{"compound": "Cu5 Zn2", "space_group": "R3̄m", "method": "DFT-PBE", "lattice constant a [Å]": 2.623, "lattice constant c [Å]": 44.39}
{"compound": "Fe", "space_group": "Fm3̄m", "system": "substitutional copper dopant (Cu_Fe), 1 out of 27", "method": "DFT-PBEsol", "remark": "doubtful: the cells may be in different spin or electronic states, so their differences needn't come from the stated change", "density of states within about 0.4 eV of the Fermi level [states/eV per atom]": 1.407, "spin polarisation near the Fermi level [%]": 0.49, "net spin moment of the cell [μB]": 5.482, "largest spin moment on one atom [μB]": 1.213}
{"compound": "N1 Nb1 Ta1", "space_group": "P3m1", "method": "PET-OMAD-S (machine-learned potential)", "volume [Å³/atom]": 13.2}
{"compound": "Mg2PCl", "space_group": "P3m1", "system": "(11-20) surface, 4.0 Å film", "method": "DFT-PBE", "ionization energy [eV]": 5.10}
{"compound": "In2 Ni3 S2", "space_group": "R3̄m", "system": "neutral indium vacancy (V_In) (8-fold site), 28-atom host supercell, chemical potentials taken from the elemental phases", "method": "SevenNet-0 (machine-learned potential)", "formation energy [eV]": 1.25}
{"compound": "Mo2 Ta1 Ti1", "space_group": "Imm2", "method": "DFT-PBEsol", "density of states within about 0.2 eV of the Fermi level [states/eV per atom]": 0.853, "mean Fermi velocity [10⁵ m/s]": 4.351}
{"compound": "Al1 As2 Ga1 In2 N2", "space_group": "P2", "method": "DFT-PBE", "energy of mixing from In3GaN2As2 and Al3GaN2As2 in the Cmm2 structure [meV/atom]": 3.559}
{"compound": "alpha-GeSe", "system": "sheet, number of layers: 3", "method": "HSE06@PBE", "ionization energy [eV]": 4.82, "measured": "GeSe (orthorhombic (GeS-type, Pnma)): ionisation energy 5.47 eV (photoemission)"}
{"compound": "In4P3As", "space_group": "Pm", "method": "DFT-PBE", "lattice constant a [Å]": 6.964, "lattice constant b [Å]": 4.241, "lattice constant c [Å]": 7.350}
{"compound": "ordered Sc₀.₅Ga₀.₅N", "space_group": "R3̄m", "system": "(112̄0)-oriented surface, film 9.3 angstroms in thickness", "method": "PET-OMAD-S (machine-learned potential)", "surface energy [J/m2]": 2.19}
{"compound": "C2 N4 Si1", "space_group": "Pn3̄m", "method": "RPBE", "calculated widest gap near the Fermi level [eV]": 4.058, "calculated gap between filled and empty levels [eV]": 4.058}
{"compound": "Re1 Ti1", "space_group": "Cmmm", "system": "(010)-oriented surface, film 9.1 angstroms in thickness", "method": "DFT-PBE", "surface energy [J/m2]": 2.51}
{"compound": "C3 N1 Nb2 Ta2", "space_group": "Cmm2", "method": "DFT-PBE", "formation energy [eV/atom]": -0.47}
{"compound": "C1 N2 Ti2 Zr1", "space_group": "P3m1", "system": "(112̄0)-oriented surface, film 7.7 angstroms in thickness", "method": "DFT-PBEsol", "calculated band gap [eV]": 0.00}
{"compound": "B1 N1", "space_group": "Fmm2", "system": "sheet, number of layers: 2", "method": "rev-vdW-DF2", "mean electron effective mass [m_e]": 0.45}
{"compound": "O2 Sn1", "space_group": "P3₁21", "system": "(0001)-oriented surface, film 6.3 angstroms in thickness", "method": "PBE+D3(BJ)", "ionization energy [eV]": 7.68, "measured": "O2 Sn1 (P42/mnm): ionisation energy 8.6 eV"}
{"compound": "Al3 As1 Ga3 P5", "space_group": "Cm", "method": "r2SCAN+D3(BJ)", "remark": "doubtful: it includes the strain energy of another functional's geometry", "energy of mixing from AlGaAs2 and AlGaP2 in the Cm structure [meV/atom]": 0.473}
{"compound": "B6 Ca1", "space_group": "Pm3̄m", "system": "(110)-oriented surface, film 11.7 angstroms in thickness", "method": "DFT-PBE", "surface energy [J/m2]": 2.95}
{"compound": "C1 Ca1 O1", "system": "(100) film, ~9 Å thick, outermost C replaced by Ge", "method": "DFT (LDA)", "density of states within about 0.2 eV of the Fermi level [states/eV per atom]": 0.477}
{"compound": "tetragonal MoSi₂", "system": "(001)-oriented surface, film 15.6 angstroms in thickness", "method": "DFT-PBEsol", "density of states within about 0.2 eV of the Fermi level [states/eV per atom]": 0.258}
{"compound": "Fe2Si", "space_group": "I4/mmm", "system": "(001) surface, 4.4 Å film", "method": "WC", "work function [eV]": 4.62}
{"compound": "Bi1 Mn2 O6 Sb1", "space_group": "R3", "method": "PBE+U", "largest spin moment on one atom [μB]": 3.910}
{"compound": "Bi2 S1 Se1 Te1", "space_group": "R3m", "system": "sheet, number of layers: 2", "method": "HSE06@PBE", "calculated band gap [eV]": 0.81}
{"compound": "ordered AlP₀.₅As₀.₅", "space_group": "Pmn2₁", "system": "(100)-oriented surface, film 5.9 angstroms in thickness", "method": "rSCAN", "remark": "doubtful: it includes the strain energy of another functional's geometry", "surface energy [J/m2]": 0.99}
{"compound": "Cu1 O1 S1 Sr1", "space_group": "Pm", "system": "arsenic-on-sulfur substitution (As_S) (next to 1 Cu), 1 out of 8", "method": "DFT-r2SCAN", "remark": "doubtful: it includes the strain energy of another functional's geometry", "substitution energy [eV]": 1.17}
{"compound": "CoS2", "space_group": "Pa-3", "method": "DFT-PBEsol", "lattice constant a [Å]": 5.398, "measured": "a = 5.53 Å (cP12)"}
{"compound": "Bi1 S2 Sc3 Se2 Te2", "system": "sheet", "method": "DFT-PBE", "calculated band gap [eV]": 0.81}
{"compound": "Na1 Pd2 Sc1", "space_group": "P4/mmm", "method": "DFT-PBE", "lowest optical phonon at the zone centre (negative if imaginary) [cm⁻¹]": 84.33}
{"compound": "Al3 Rh1", "space_group": "P6̄m2", "system": "(112̄0)-oriented surface, film 8.7 angstroms in thickness", "method": "DFT-PBEsol", "mean distance to the nearest neighbour [Å]": 2.529, "distance between the film's outermost nuclei [Å]": 7.252, "shortest distance between two atoms [Å]": 2.416}
{"compound": "Al1 Ga1 La2 O6", "space_group": "R3̄", "system": "barium-on-lanthanum substitution (Ba_La), 1 out of 6", "method": "DFT-r2SCAN", "remark": "doubtful", "net spin moment of the cell [μB]": 1, "largest spin moment on one atom [μB]": 0.152}
{"compound": "Ca2SnGe", "space_group": "Amm2", "system": "(010) surface, 9.3 Å film", "method": "DFT-PBEsol", "surface energy [J/m2]": 0.95}
{"compound": "HfZrO4", "space_group": "P21/m", "system": "(010) surface, 7.1 Å film", "method": "DFT-r2SCAN", "calculated smallest direct gap [eV]": 4.109}